Computed values

Na2AgP [Cmcm] was studied in DSH, where its theoretical direct band gap equals 1.470 eV.

Within HSE06 hybrid DFT, BaHfP2O8 [C2/m] (-0.75% uniaxial strain along [001]) is found to have a theoretical direct band gap of 6.915 eV.

Within HISS, BeZnSnPbP4 [I-4, No. 82] (at the lattice parameters of BeZnSnPbAs4) is found to have a theoretical direct band gap of 1.212 eV.

Within HISS, chalcopyrite-type CuPN2 is found to have a theoretical direct band gap of 4.388 eV.

yttrium tantalum selenide (Y3TaSe7) [Cmcm, No. 63] was studied in HSE06 hybrid DFT, where its theoretical direct band gap equals 1.110 eV.

Within r²SCAN0, In3PAs2 [Imm2] is found to have a theoretical direct band gap of 1.433 eV. In the lab, In3PAs2 (alloy, F-43m) shows a band gap of 0.7 eV (0 K, transmission edge and photoluminescence).

SrMg2N2 [P-3m1] (-1.5% uniaxial strain along [1-100]) was studied in HSE06 hybrid DFT, where its theoretical direct band gap equals 2.861 eV.

ordered Sc0.75In0.25N [Cmmm, No. 65] was studied in HSE12s, where its theoretical direct band gap equals 2.051 eV.

Within PBE0@PBE, CaCP2 [R-3m, No. 166] is found to have a theoretical direct band gap of 2.170 eV.

Within GW (G₀W₀@PBEsol), cesium potassium cobalt selenide (Cs2KCo3Se6) [C2/m, No. 12] ((100) biaxial strain, ε∥ = +2.4%, ε⊥ = 0) is found to have a theoretical direct band gap of 0.910 eV.

BeO2 (beryllium peroxide) [Pa-3, No. 205] (+1% biaxial strain parallel to (001)) was studied in B1WC, where its theoretical direct band gap equals 6.267 eV.

ordered Cd0.5Zn0.5Te [Pmm2, No. 25] was studied in TASK, where its theoretical direct band gap equals 2.124 eV.